Computed values

[SevenNet-l3i5+D3(BJ) (machine-learned potential)] BeFeSi (I4mm): average volume per atom = 9.4 Å3/atom
[MACE-MPA-0 (machine-learned potential)] LaLuCu2O5 (Cm), +2.4% uniaxial strain along [010]: average volume per atom = 13.2 Å3/atom
[DFT-r2SCAN] TiFeO3 (Pm-3m) (remark: doubtful): average volume per atom = 10.2 Å3/atom; vs measured: TiFeO3 (R-3): volume 10.53 Å³/atom (diffraction)
[PET-MAD-S 1.6 (machine-learned potential)] Cd2Zn3STe4 (R3m): average volume per atom = 29.2 Å3/atom
[DFT-r2SCAN] LaTlSe2 (R-3m): average volume per atom = 32.3 Å3/atom
[DFT-HSE06] Mg2InSbO6 (R3): average volume per atom = 11.2 Å3/atom
[PET-OMat-S (machine-learned potential)] Ta2Cu3 (I4/mmm): average volume per atom = 14.4 Å3/atom
[DFT-r2SCAN] Sr2Ni3Sb4 (P-4m2): average volume per atom = 23.2 Å3/atom
[DFT-r2SCAN] RuNiAu5Al (Pmm2): average volume per atom = 15.7 Å3/atom
[DFT-PBEsol] Y2Pd5PtSi (Cm): average volume per atom = 17.1 Å3/atom
[PET-OMAD-S (machine-learned potential)] Rh2Al3 (P-3m1): average volume per atom = 15.1 Å3/atom
[DFT (LDA)] ZrRuMnAl (F-43m), +1.6% uniaxial strain along [001]: average volume per atom = 14.4 Å3/atom
[DFT-HSE06] Rb3MnO4 (I-42m), at 0.5 GPa: average volume per atom = 20.8 Å3/atom
[DFT-r2SCAN] Ti4CoNiAl5 (Pm), -3% biaxial strain in the (010) plane: average volume per atom = 14.8 Å3/atom
[DFT-PBEsol] HfTi3O8 (P2): average volume per atom = 10.6 Å3/atom
[DFT-r2SCAN] Sc3As2S (P-3m1): average volume per atom = 19.7 Å3/atom
[rMS-RPBEl] InAl4BAs6 (Cm): average volume per atom = 22.7 Å3/atom
[DFT-PBEsol] Si3As4 (P-43m), -1.5% uniaxial strain along [111]: average volume per atom = 21.0 Å3/atom
[r2SCAN+rVV10] TlYbF3 (Pm-3m): average volume per atom = 16.3 Å3/atom
[PET-OMat-S (machine-learned potential)] HfTi2Cu (P4/mmm): average volume per atom = 17.1 Å3/atom
[DFT-r2SCAN] MgHgTe2 (Pmn21), +1.5% uniaxial strain along [010]: average volume per atom = 34.8 Å3/atom
[MACE-MPA-0 (machine-learned potential)] LaNiAs2 (P4/nmm): average volume per atom = 20.5 Å3/atom
[SevenNet-l3i5+D3(BJ) (machine-learned potential)] Zn3SiO2F6 (P-3m1): average volume per atom = 13.0 Å3/atom
[HSE06+D3] SrBi2O4 (C2/m), -3% biaxial strain in the (100) plane: average volume per atom = 18.0 Å3/atom